Simulation summary

| crystal | space group | system | method | remark | result | expt. |
|---|---|---|---|---|---|---|
| Sr₃Co₂MoO₉ | P6₃/mmc, no. 194 | - | PBE+U | - | largest spin moment on one atom 0.000 μB | - |
| LaMnP | P6₃/mmc, no. 194 | - | GGA-PBE | - | largest spin moment on one atom 3.040 μB | - |
| MnTi2SnO6 | R3 | +1% biaxial strain in the (0001) plane | LDA | - | largest spin moment on one atom 4.702 μB | - |
| rutile MnF₂ | - | - | mBJ | not the ground state | largest spin moment on one atom 4.724 μB | ordered moment = 5 μB (rutile, for Mn) |
| Gd₃RuO₇ | Cmcm, no. 63 | - | PBE+U | - | largest spin moment on one atom 6.840 μB | - |
| VBr3 | - | sheet, +1% biaxial strain in its plane | LAK | - | largest spin moment on one atom 1.883 μB | - |
| Pb3NiTa2O9 | Cm | - | r²SCAN | - | largest spin moment on one atom 1.700 μB | - |
| MnSiN₂ | Cm, no. 8 | uniaxial [001] strain of -4.5%, laterally clamped | GGA-PBEsol | - | largest spin moment on one atom 1.679 μB; energy relative to the unstrained cell 33.98 meV/atom; uniaxial stress, positive in tension -26.59 GPa | - |
| Ca₂FeVO₆ | C2/m, no. 12 | - | r²SCAN | - | largest spin moment on one atom 4.040 μB | - |
| LiNb2VO8 | Pmmn | - | r²SCAN | - | largest spin moment on one atom 0.000 μB | - |
| LiCoAsO4 | Pnma | - | r²SCAN | - | largest spin moment on one atom 2.670 μB | - |
| CaMnF₄ | I4/mcm, no. 140 | - | PBEsol+U | - | largest spin moment on one atom 4.734 μB | - |
| Pd₄FePt₃ | I4/mmm, no. 139 | - | GGA-PBE | - | largest spin moment on one atom 3.309 μB | - |
| BiVS₄ | P2/m, no. 10 | - | LDA | doubtful | largest spin moment on one atom 0.000 μB | - |
| AgCrS₂ | C2/m, no. 12 | +2.4% (001) biaxial strain | AM05 | - | largest spin moment on one atom 2.538 μB | AgCrS2 (R3m): ordered moment = 2.66 μB (for Cr, at 1.5 K, by neutron diffraction, on a powder) |
| KGdSeTe | R3m, no. 160 | +2.25% (0001) biaxial strain | GGA-PBE | - | largest spin moment on one atom 6.759 μB; energy relative to the unstrained cell 6.250 meV/atom; mean in-plane stress, positive in tension 1.350 GPa | - |
| Ag₂NiSe₂O₆ | R3̄m, no. 166 | - | PBE+U | - | largest spin moment on one atom 1.790 μB | - |
| Co₃ZnF₈ | P2/m, no. 10 | +3% axial strain in the [010] direction | GGA-PBE | - | largest spin moment on one atom 2.706 μB; energy relative to the unstrained cell 3.687 meV/atom; uniaxial stress, positive in tension 3.419 GPa | - |
| LaCoF₆ | P4₂/mcm, no. 132 | - | r²SCAN | - | largest spin moment on one atom 3.250 μB | - |
| CdMnSeTe | R3m, no. 160 | alternating spin-up and spin-down (0001) planes | GGA-PBE | - | largest spin moment on one atom 4.829 μB | - |
| GdYO₃ | P3m1, no. 156 | - | r²SCAN | - | largest spin moment on one atom 6.751 μB | - |
| CoZrTa₂O₈ | P2, no. 3 | - | PBE+U | - | largest spin moment on one atom 2.750 μB | - |
| CrAlO₂Cl₂ | Pmm2, no. 25 | - | rev-vdW-DF2 | - | largest spin moment on one atom 2.808 μB | - |
| Y2MnIr2Al9 | Cmcm | - | GGA-PBE | - | largest spin moment on one atom 2.310 μB | - |
| CaMgMnO4 | Fmm2 | - | mBJ | - | largest spin moment on one atom 2.571 μB | - |
| PbCaRu₂O₆ | I4̄2m, no. 121 | - | HSE | - | largest spin moment on one atom 1.425 μB | - |
| Mn₃Ta₄O₁₂F₂ | R3̄m, no. 166 | - | PBE+U | - | largest spin moment on one atom 4.690 μB | - |
| MnBi₂Se₂Te₂ | R3m, no. 160 | +1% (0001) biaxial strain | PBE+D3(BJ) | - | largest spin moment on one atom 4.221 μB; energy relative to the unstrained cell 1.281 meV/atom; mean in-plane stress, positive in tension 0.754 GPa | - |
| LiMnF₃ | R3̄, no. 148 | -1.5% (112̄0) biaxial strain | GGA-PBEsol | - | largest spin moment on one atom 4.069 μB; energy relative to the unstrained cell 1.450 meV/atom; mean in-plane stress, positive in tension -1.367 GPa | - |
| Cs₂RbCrF₇ | Cmmm, no. 65 | - | PBE+U | - | largest spin moment on one atom 2.010 μB | - |
| NaCrO₂ | C2/m, no. 12 | -4.5% (001) biaxial strain | LDA | - | largest spin moment on one atom 2.745 μB | - |
| Ir₂CoAl₃ | C2/m, no. 12 | +2.4% axial strain in the [010] direction | GGA-PBEsol | - | largest spin moment on one atom 0.181 μB; energy relative to the unstrained cell 6.461 meV/atom; uniaxial stress, positive in tension 6.799 GPa | - |